First-principles data

We ran DFT-r2SCAN on Ba4Si3O10 (I4/mmm) and found that its average electron effective mass is 0.45 m0.
When YCoAl2 (Cmcm) is calculated with optB86b-vdW, the N(E) within ~0.2 eV of E_F is 0.777 states/eV per atom.
Measurements on NiP2 (C2/c) find a volume of 14.59 Å³/atom (diffraction). We ran PET-OMAD-S (machine-learned potential) on monoclinic NiP2 (C2/c) and found that its volume per atom is 14.3 Å³ per atom.
When Ca2 Cr1 O6 Sb1 (#12) is calculated with DFT-r2SCAN, the calculated E_g is 1.81 eV.
When Au2 Mo3 V3 (#155) is calculated with DFT-PBEsol (remark: without LO-TO splitting), the highest Γ-point phonon frequency is 261 cm⁻¹.
We ran DFT-HSE06 on C1 Ge5 (#4) (under uniaxial strain of +4.5% in the [010] direction) and found that its N(E) within ~0.4 eV of E_F is 0.080 states/eV per atom and its uniaxial normal stress (compression negative) is 3.090 GPa.
We ran DFT-r2SCAN on Hg1 S4 Te2 Zn5 (#146) (strained +1.5% in shear between [11-20] and [0001]) and found that its calculated E_g is 0.98 eV.
When Al6 Co4 Mo1 W1 (#139) is calculated with DFT-HSE06 (remark: doubtful), the formation enthalpy is -0.34 eV atom⁻¹.